Simulation summary

Q: What does r2SCAN meta-GGA give for ZrNbSi [Pnma]?
A: The formation energy is -0.81 eV per atom.

Q: What does r²SCAN+rVV10 give for Th₂OsH₃O₂ [Immm]?
A: The density is 11.75 g/cm³, the energy above competing phases is 85 meV/atom, the cohesive energy is 6.05 eV/atom and the states at Fermi level is 0.14 per eV per atom.

Q: What does r2SCAN meta-GGA give for TaNbOs₈ [Pm]?
A: The density is 20.21 g/cm³, the cohesive energy is 7.94 eV/atom and the states at Fermi level is 0.805 per eV per atom.

Q: What does HSE06 hybrid DFT give for Na₂IrO₄ [Pbca] (remark: the magnetic order is undecided)?
A: The largest atomic moment is 1.02 μB, the magnetisation is 0.00 T and the lead of parallel spins over the best other order is 1 meV per magnetic atom.

Task: estimate the HSE06 fit to orders result for rhombohedral BiFeO3 [R3c] (transition: Néel).
Answer: mean-field Néel temperature by the fit to orders in HSE06 716 K, Curie-Weiss temperature by the fit to orders in HSE06 -805 K, magnon bandwidth by the fit to orders in HSE06 75 meV and magnon speed by the fit to orders in HSE06 26.2 km/s
As measured, it has a highest magnon energy of 72.5 meV (at 5 K, by inelastic neutron scattering, on co-aligned single crystals).

Q: What does r2SCAN meta-GGA give for Sc₃HfFe₂Co₂Sn₄ [Pm]?
A: The volume is 18.8 Å³ per atom.

Task: estimate the r2SCAN meta-GGA result for a (101)-oriented LiBe₂H₃(BH₄)₂ surface [I4̄].
Answer: surface energy 0.07 J/m²

Task: estimate the r2SCAN meta-GGA result for antifluorite K₂O.
Answer: bulk modulus 33 GPa

Q: What does r2SCAN meta-GGA give for GaTe₃Cl₄ [P1]?
A: The electronic permittivity by r2SCAN is 4.26.

Task: estimate the r2SCAN meta-GGA result for a (101̄0)-oriented Y₂ScBi₂Te surface [P6₃/mmc].
Answer: work function 3.59 eV

Task: estimate the r²SCAN+rVV10 result for Sn₂VO₃(BO₃) [P1̄].
Answer: formation energy -2.18 eV per atom

Q: What does r2SCAN meta-GGA give for PdSi₃ [P31m]?
A: The formation energy is -0.15 eV per atom.

Task: estimate the r2SCAN meta-GGA result for Cu₅AlO₄ [P4/mmm].
Answer: net magnetic moment 0.00 μB per atom

Task: estimate the a test of r²SCAN+U's magnetic order (no splitting calculated) result for CuMoO₃ [R3̄c] (remark: not an altermagnet).
Answer: mean altermagnetic splitting in HSE06 0.000 eV

Q: What does r2SCAN meta-GGA give for Mn2Co4Ga [P21/m]?
A: The formation energy is -0.15 eV per atom.

Q: What does r2SCAN meta-GGA give for PtGaSi₂ [Cmce]?
A: The calculated band gap is 0.00 eV.